* monoclinic HfZr2TiSi4 (Pm), +1% uniaxial strain along [001]: PET-OMat-S (machine-learned potential) volume 17.0 A^3/atom
* Gd2GeSi (Amm2), +0.8% biaxial strain in the (001) plane: GGA-PBEsol volume 22.3 A^3/atom
* Mg2TiGeO6 (R3): PET-OMat-S (machine-learned potential) compression modulus 161 GPa
* rhombohedral NiAuZn2Ge2 (R3m): PET-OMat-S (machine-learned potential) compression modulus 92 GPa
* half-Heusler HfPtGe (F-43m): GGA-PBE (remark: without LO-TO splitting) highest Γ-point phonon frequency 177 1/cm
* orthorhombic K4HfCO6 (Imm2): B3LYP calculated direct gap E_g,dir 5.279 eV
* willemite-II Si3N4, +2.4% uniaxial strain along [001]: GGA-PBEsol (remark: doubtful: the k-points may have missed a band edge, or a crossing of bands) CBM effective mass 0.80 mₑ [measured: Si3N4 (amorphous): electron mass = 0.5 m_e (film, approximate value)]
* tetragonal BiOI: PBE+D3(BJ) lowest q = 0 optical phonon frequency ν_opt (minus sign if imaginary) 51.71 1/cm, average ε_∞ 7.994, long-wavelength index of refraction (isotropic average) 2.827
* monoclinic YTaO4 (P21): GGA-PBEsol a-axis lattice constant 5.134 Å, unit-cell edge length b 5.176 Å, unit-cell parameter c 5.337 Å, ρ_calc 7.889 g/cc, average nearest-neighbor distance ⟨d_NN⟩ 2.033 Å, conventional unit-cell parameter β 97.64 degrees [measured: YTaO4 (phase not stated): density = 7.5 g/cm³ (Nb-activated phosphor)]
* HgZn3Te4 (Amm2), -1% uniaxial strain along [010]: GGA-PBEsol orientationally averaged effective hole mass (harmonic average) 0.108 mₑ, energy relative to the unstrained structure 0.577 meV per atom, stress along the uniaxial loading direction (positive for tension) -0.584 GPa
* rhombohedral Hf4C3N (R-3m), +1.2% biaxial strain in the (11-20) plane: GGA-PBEsol a-axis lattice constant 3.267 Å, unit-cell parameter c 32.06 Å, ρ_calc 12.96 g/cc, average nearest-neighbor distance ⟨d_NN⟩ 2.275 Å, shortest center-to-vertex distance in the C coordination polyhedron 2.253 Å, longest C bond length in the first coordination shell 2.357 Å
* rock-salt LiBr (Fm-3m): PBE0@PBE calculated bandgap 7.07 eV [measured: band gap = 7.6 eV]
* hexagonal AcN (P63mc), -0.75% biaxial strain in the (0001) plane: GGA-PBEsol (remark: without LO-TO splitting) highest Γ-point phonon frequency 394 1/cm
* tetragonal Cr2MnB2 (P4/mbm), on the lattice of W2MnB2: GGA-PBEsol average nearest-neighbor distance ⟨d_NN⟩ 2.127 Å, mean distance d_avg of the 6 nearest atoms from the Cr site 2.320 Å
* AgBiO2 (P4mm): PBE+D4 volume 15.2 A^3/atom
* cubic Mg3CuO4 (Pm-3m): MACE-MPA-0 (machine-learned potential) compression modulus 162 GPa
* rhombohedral SrSnHfZrO6 (R3m): HSE06@PBE calculated bandgap 4.55 eV
* cubic NaGe (Fd-3m): PW91 (remark: doubtful) DOS within ~0.2 eV of E_F 0.354 states/eV per atom
* hexagonal RbC8 (P6/mmm), -2% biaxial strain in the (0001) plane: GGA-PBEsol (remark: doubtful) unit-cell parameter c 5.658 Å
* Ti2Ni (Fd-3m): GGA-PBEsol (remark: doubtful: the cell may not be fully relaxed) a-axis lattice constant 11.14 Å, ρ_calc 5.931 g/cc, average nearest-neighbor distance ⟨d_NN⟩ 2.504 Å, shortest center-to-vertex distance in the Ni coordination polyhedron 2.448 Å, longest Ni bond length in the first coordination shell 2.861 Å [measured: a = 11.31 Å (E9_3)]
* rhombohedral InAlO3 (R32): GGA-PBE E_form -2.18 eV/atom
* trigonal Cd5HgS5Se (P31m): rSCAN (remark: doubtful: it includes the strain energy of another functional's geometry) E_form -0.69 eV/atom
* monoclinic HfVO4 (P21/c): GGA-PBEsol magnetic moment 0.17 μ_B/atom
* cubic Sb2O3 (Fd-3m), +1% biaxial strain in the (001) plane: LDA (remark: doubtful) orientationally averaged effective hole mass (harmonic average) 1.823 mₑ